Simulation summary

* (100) BaMg2Si2 surface [I4/mmm, no. 139], film 6.9 angstroms in thickness: HSEsol computed bandgap 0.00 eV
* MgZn2O3 [Pmn21], (010) surface, 9.6 Å film: hybrid DFT (HSE06) computed bandgap 3.04 eV [measured: MgZn2O3 (alloy, P63mc): band gap = 3.99 eV (film, optical transmission)]
* BaSrSnBiO6 [F-43m]: DFT (LDA) computed bandgap 0.00 eV
* (10-10) AgMnSe2 surface [P-3m1, no. 164], film 9.8 angstroms in thickness: r2SCAN+rVV10 computed bandgap 0.00 eV
* Au2FeCoF12 [P-1, no. 2]: evGW@r2SCAN computed bandgap 5.03 eV
* Nb2TaMo2W4 [C2/m]: HISS computed bandgap 0.00 eV
* Sr8SiGe3O16 [P1, no. 1]: sX-LDA computed bandgap 5.32 eV
* (11-20) La2NiCuGe2 surface [P-6m2, no. 187], film 6.2 angstroms in thickness: r2SCAN+rVV10 computed bandgap 0.00 eV
* (110) AgCu6 surface [Immm, no. 71], film 10.5 angstroms in thickness: DFT (LDA) computed bandgap 0.00 eV
* CaNiSi2 [P63/mmc], (11-20) surface, 9.6 Å film: hybrid DFT (HSE06) computed bandgap 0.00 eV
* Ti15In6BiAs2 [Fmmm, no. 69]: hybrid DFT (HSE06) computed bandgap 0.00 eV
* PdSnS [P213]: hybrid DFT (HSE06) computed bandgap 0.35 eV
* (010) TaAs2 surface [C2/m, no. 12], film 10.1 angstroms in thickness: hybrid DFT (HSE06) computed bandgap 0.00 eV
* Sc2LiAgHf2Se8 [Imm2, no. 44]: r2SCAN0 computed bandgap 2.28 eV
* SnZrS2Se2 [P-1, no. 2]: OFR2 computed bandgap 0.00 eV
* (100) CrRu2 surface [C2/m, no. 12], film 4.6 angstroms in thickness: HSEsol computed bandgap 0.00 eV